Computed values

YScInN₃ [P3m1] was studied in DFT-LDA, where its calculated smallest direct gap equals 1.307 eV. Ga₂AlBAs₄ [P3m1] (-4.5% uniaxial strain parallel to [11̄00]) was studied in DFT (PBE) (remark: doubtful: the gap is so narrow that the bands may be crossed or inverted), where its calculated smallest direct gap equals 0.098 eV. Tl₂PbSnI₆ [P4/mmm] was studied in r²SCAN+rVV10, where its calculated smallest direct gap equals 0.649 eV. Within SCAN, a sheet of GeBi2Te4 (remark: doubtful) is found to have a calculated smallest direct gap of 1.182 eV. PbF4 [I4/mmm] (at 2 GPa) was studied in HSEsol, where its calculated smallest direct gap equals 3.923 eV. Within DFT (PBE), a sheet of Sn2CO2 (+3% biaxial strain in its plane) is found to have a calculated smallest direct gap of 0.928 eV. Within PBE+D3(BJ), CuInCl₄ [P2/m] is found to have a calculated smallest direct gap of 0.490 eV. SnWO₅ [I4mm] (at p = 1.5 GPa) was studied in B3LYP, where its calculated smallest direct gap equals 4.114 eV. Within PBE0, In2Ga3AlN6 [P3m1] is found to have a calculated smallest direct gap of 3.099 eV. Within PW91, Sr2ZrHfO6 [Amm2] is found to have a calculated smallest direct gap of 3.862 eV. Within DFT (PBEsol), ScTaO₄ (scandium tantalate) [Pnc2] (-1.6% uniaxial strain parallel to [001]) is found to have a calculated smallest direct gap of 3.604 eV. Within DFT (PBEsol), InB₂N₃ [C2/m] is found to have a calculated smallest direct gap of 0.151 eV. InGaAlP3 [P3m1] was studied in DFT (PBE), where its calculated smallest direct gap equals 1.252 eV. Ba2ZrTiO6 [Fm-3m] (+1% uniaxial strain along [001]) was studied in DFT-LDA, where its calculated smallest direct gap equals 2.336 eV. LiAuF₆ (lithium hexafluoroaurate) [R3̄] was studied in HSE06@PBE, where its calculated smallest direct gap equals 4.393 eV. Within TASK, KInS₂ [R3̄m] (under biaxial strain of +0.75% in the (0001) plane) is found to have a calculated smallest direct gap of 3.552 eV. Within HSE06@PBE, LiNO3 [R-3c] (+0.75% uniaxial strain along [11-20]) is found to have a calculated smallest direct gap of 5.571 eV. ordered In₀.₅Ga₀.₅S₀.₅Se₀.₅ [P6̄m2] (under biaxial strain of -1.5% in the (0001) plane) was studied in PBE+D3(BJ), where its calculated smallest direct gap equals 0.897 eV. Within DFT-LDA, SnS2 [I4/m] (-1.5% uniaxial strain along [001]) is found to have a calculated smallest direct gap of 0.297 eV. Experimentally, unstrained SnS2 (P-3m1) has a smallest direct gap of 2.88 eV (optical measurement). Cs2SnBr6 [Fm-3m] (on the lattice of Cs2SnI6) was studied in HSE06 hybrid DFT, where its calculated smallest direct gap equals 2.830 eV. Within PBE+D3(BJ), Zn₃SSe₂ [Imm2] is found to have a calculated smallest direct gap of 1.546 eV. Within PBE0, Al₂SbBi [P4̄m2] is found to have a calculated smallest direct gap of 2.095 eV. LiAgGeO₃ [Pmm2] was studied in GLLB-SC, where its calculated smallest direct gap equals 2.476 eV. SnHfO₄ [Cmmm] was studied in DFT (PBEsol), where its calculated smallest direct gap equals 2.291 eV. ordered Ge₀.₂₅Si₀.₇₅ [P2/m] (lattice fixed to that of SnSi₃) was studied in DFT (PBEsol), where its calculated smallest direct gap equals 0.722 eV. Within HSE03, ordered Zr₀.₅Ti₀.₅O₂ [P2₁2₁2] (under biaxial strain of -1.5% in the (010) plane) is found to have a calculated smallest direct gap of 3.964 eV. Experiment gives unstrained Zr0.5Ti0.5O2 (alloy, Pbcn) a band gap of 3.65 eV (diffuse reflectance at room temperature). Pb₂BiNbO₆ [Pmm2] was studied in DFT-LDA, where its calculated smallest direct gap equals 1.534 eV. hexagonal WO3 [P6/mmm] (+0.5% uniaxial strain along [11-20]) was studied in HSE06@PBE, where its calculated smallest direct gap equals 2.889 eV. In experiments on unstrained WO3 (P21/c), the smallest direct gap is 3.5 eV (direct optical gap, photoelectrochemical). Mg3HgS4 [P3m1] (on the lattice of Cd3HgS4) was studied in HSE06@PBE, where its calculated smallest direct gap equals 2.016 eV. PbHgSSe [P63mc] was studied in HSE06@PBE, where its calculated smallest direct gap equals 1.368 eV. Within DFT (PBE), PbAl₂ZrO₆ [Imm2] is found to have a calculated smallest direct gap of 3.129 eV. KLi₆BiO₆ [R3̄m] was studied in PBE+D4, where its calculated smallest direct gap equals 1.453 eV.